DFT results

compound; space group; case; functional; remark; result; experiment
Ni₂InSn₃; #224; -; AM05; -; near-Fermi-level density of states (DOS, window half-width ≈ 0.4 eV) 0.353 states/eV per atom; -
ThFe₂Si₂; #139; uniaxial strain ∥ [100]: -3.6%; DFT (PBEsol); without LO-TO splitting; ω_max(Γ) 440 cm-1; -
KFeF₆; #148; -; PBEsol+SOC; -; magnetic moment 0.37 μB/atom; -
Y3GaO6; Cmc21; -; r2SCAN meta-GGA; -; electron band mass 0.48 m0; -
NaLaRu₂O₆; #123; -; r2SCAN meta-GGA; -; E_f -1.95 eV per atom; -
Ir₄Rh₂NiAl₇; #12; -; DFT (PBEsol); -; near-Fermi-level density of states (DOS, window half-width ≈ 0.4 eV) 0.354 states/eV per atom; -
NaCuMnSe₂; #8; +1.6% equibiaxial strain in (001); r2SCAN meta-GGA; -; magnetic moment 0.00 μB/atom; -
RuCo2CuAl4; I4/mmm; +1.5% biaxial strain in the (001) plane; MS-PBEl; -; near-Fermi-level density of states (DOS, window half-width ≈ 0.2 eV) 0.392 states/eV per atom; -
LiAgSc₂Se₄; #82; -; DFT-LDA; -; calculated band gap 1.79 eV; -
TiV4Cr; F-43m; -; DFT (PBEsol); -; "ν_VRH 0.417; vL (polycrystal) 6.044 km s⁻¹; speed of sound (shear waves, polycrystal) 2.283 km s⁻¹; Debye temperature from elastic constants 323.9 K"; -
In₂MoO₆; #121; -; HSE06 hybrid DFT; -; cell volume per atom 12.9 Å³ per atom; -
NbGe; #71; -; r2SCAN meta-GGA; -; "near-Fermi-level density of states (DOS, window half-width ≈ 0.2 eV) 0.265 states/eV per atom; mean magnitude of the group velocity on the Fermi surface 3.512 10⁵ m/s; VRH shear modulus G 76.13 GPa; modulus of elasticity (Hill average) 196.4 GPa; ν_VRH 0.290; vL (polycrystal) 5.748 km s⁻¹"; -
TiMoCo; #156; -; DFT (PBEsol); -; "near-Fermi-level density of states (DOS, window half-width ≈ 0.2 eV) 1.270 states/eV per atom; mean magnitude of the group velocity on the Fermi surface 2.311 10⁵ m/s; electron spin polarization in an energy window around EF -8.99 %; maximum atom-resolved spin moment 0.505 μB"; -
Ba₂Li₂HfS₅; #12; -; DFT (PBEsol); -; electron band mass 0.43 m0; -
3R β-CuCNS; R3m; -; HSE06 hybrid DFT; -; "absorption edge at α = 10 μm⁻¹ 4.421 eV; 589 nm reflectivity 14.30 %; optical constant n at 589 nm 2.216; k at 589 nm 0.000; optical constant n at 193 nm 1.667; k at 193 nm 1.203"; -
FeCdIn₅; #40; -; DFT-LDA; -; magnetic moment 0.31 μB/atom; -
C40 NbSi2; P6222; -; PET-OMat-S (machine-learned potential); -; "VRH shear modulus G 122.9 GPa; modulus of elasticity (Hill average) 297.5 GPa; energy relative to the P6422 phase -0.34 meV atom⁻¹; ν_VRH 0.210; vL (polycrystal) 7.753 km s⁻¹; speed of sound (shear waves, polycrystal) 4.696 km s⁻¹"; shear modulus 153.2 GPa (single crystal, resonant ultrasound spectroscopy), Young's modulus 362.8 GPa, Poisson's ratio 0.18 (295 K, resonant ultrasound)
Pt6ZnSb; P4/mmm; -1.2% biaxial strain in the (001) plane; DFT (PBEsol); -; cell volume per atom 15.3 Å³ per atom; -
SrMnZnSb; #129; -; r2SCAN meta-GGA; not the ground state; "near-Fermi-level density of states (DOS, window half-width ≈ 0.2 eV) 0.736 states/eV per atom; electron spin polarization in an energy window around EF -9.02 %; maximum atom-resolved spin moment 3.280 μB"; -
SrAg₃; #62; -; r2SCAN meta-GGA; -; "volumetric mass density 7.255 g/cc; mean NN distance 2.865 angstrom; cell parameter a 8.219 angstrom; lattice parameter b 7.781 angstrom; unit-cell edge length c 5.888 angstrom; shortest interatomic distance involving Ag 2.778 angstrom"; -
SnTiSe₄; #112; -; DFT-LDA; -; cell volume per atom 26.6 Å³ per atom; -
TaCo₄Cu; #216; +4.5% equibiaxial strain in (001); EAM (force field); -; "E_strained − E_unstrained 27.16 meV atom⁻¹; mean in-plane normal stress in the tension-positive convention 7.017 GPa"; -
CaFeOS; #36; in the unit cell of CaCoOS; DFT (PBEsol); -; magnetic moment 0.00 μB/atom; -
Ba₃Pd₂Cd₂; #71; in the unit cell of Ba₃Pd₂Zn₂; DFT (PBEsol); -; near-Fermi-level density of states (DOS, window half-width ≈ 0.2 eV) 0.519 states/eV per atom; -